With AM05, we obtain for the indium gallium nitride InGa3N4 [Pmm2] (remark: doubtful: the k-mesh, or the interpolation on it, may be too coarse) an average ε∞ of 7.098.

Calculations on H5NCl2 [Imm2] (P = 8 GPa) with DD-r²SCANH yield a calculated energy band gap of 9.54 eV.

Calculations on AlGa4BAs6 [P3m1] with r²SCAN0 yield a calculated minimum direct energy gap of 1.452 eV.

Calculations on the niobium gold carbide Nb2AuC [P63/mmc] with DFT-LDA yield an average DOS within approximately ±0.2 eV of the Fermi level of 0.509 states/eV per atom.

Calculations on ScLiSSe [P3m1] with WC yield a hole effective mass (harmonic mean over directions) of 0.401 m₀.

Calculations on Ge3SSe2 [C2/c] with DFT (PBEsol) (remark: without LO-TO splitting) yield a highest Γ-point phonon frequency of 190 cm⁻¹.

With PET-OMAD-S (machine-learned potential), we obtain for GeSi7 [Cm] a lowest zone-center optical phonon frequency (negative if imaginary) of 86.27 cm⁻¹.

Calculations on intermetallic CaLaIrZn [Amm2] with HSE06 hybrid DFT yield a volume of 25.0 Å³ per atom.

Calculations on monoclinic gallium(III) oxide (+1% [010] uniaxial strain) with DFT (PBEsol) (remark: without LO-TO splitting) yield a highest Γ-point phonon frequency of 732 cm⁻¹. In experiments on unstrained Ga2O3 (β, C2/m), the highest zone-centre phonon is 763 cm⁻¹ (298 K, Ag(10), highest Raman-active mode).

Calculations on NaK3Rb2O2Te [Pmm2] with DFT-LDA (remark: doubtful: it includes the strain energy of another functional's geometry) yield an enthalpy of formation of -1.15 eV/atom.

With r²SCANh, we obtain for the magnesium zinc oxide MgZn2O3 [P3m1] (under biaxial strain of +1% in the (0001) plane) a calculated minimum direct energy gap of 2.630 eV. As measured, MgZn2O3 (alloy, P63mc) has a band gap of 3.99 eV (film, optical transmission).

Calculations on the strontium mercury silicide SrHgSi [P63/mmc] (+1.6% [0001] uniaxial strain) with r2SCAN meta-GGA (remark: doubtful: the k-mesh, or the interpolation on it, may be too coarse; without LO-TO splitting) yield a highest Γ-point phonon frequency of 259 cm⁻¹.

Calculations on In4NSbPAs [Cm] (+0.75% [010] uniaxial strain) with HISS+SOC yield a strain energy of 0.390 meV atom⁻¹ and an axial stress under uniaxial loading (tensile positive) of 0.745 GPa.

With OFR2, we obtain for the scandium gallium aluminum nitride ScGa4AlN6 [P3m1] an enthalpy of formation of -0.97 eV/atom.

Calculations on intermetallic Ta2AuAl [I4/mmm] with SevenNet-l3i5 (machine-learned potential) yield a lowest zone-center optical phonon frequency (negative if imaginary) of 93.22 cm⁻¹.

Calculations on intermetallic Pd3In [Pmmn] with PET-MAD-S 1.6 (machine-learned potential) yield an enthalpy of formation of -0.50 eV/atom. As measured, Pd3In (I4/mmm) has a formation enthalpy of -212.6 kJ/mol (powder, 320 K, liquid-tin solution calorimetry).

Calculations on intermetallic V6Mo [R-3] ((0001)-plane biaxial strain: +3%, cell clamped out of plane) with DFT (PBEsol) yield an average DOS within approximately ±0.2 eV of the Fermi level of 1.541 states/eV per atom, a strain energy of 31.11 meV atom⁻¹ and a mean in-plane normal stress in the tension-positive convention of 11.62 GPa.

With HSE06 hybrid DFT, we obtain for the scandium aluminum gallium nitride Sc2AlGaN4 [C2/m] a bulk elastic modulus of 236 GPa.

With GFN1-xTB (tight binding), we obtain for In8P7As [F-43m] a volume of 26.8 Å³ per atom.

With r2SCAN meta-GGA, we obtain for ruthenium monoboride [Immm] a volume of 10.3 Å³ per atom.

Calculations on Co3ZnC [Pm-3m] with PBEsol+DMFT yield a calculated energy band gap of 0.00 eV.

With PET-OMat-S (machine-learned potential), we obtain for magnesium boron nitride [P4/mmm] (remark: without LO-TO splitting) a highest Γ-point phonon frequency of 1721 cm⁻¹.

With DFT (PBEsol), we obtain for the sodium lutetium telluride NaLuTe2 [P-3m1] a volume of 29.9 Å³ per atom.

Calculations on B1 indium(III) nitride (+3% [110] uniaxial strain) with r2SCAN meta-GGA yield a strain energy of 9.371 meV atom⁻¹ and an axial stress under uniaxial loading (tensile positive) of 7.717 GPa.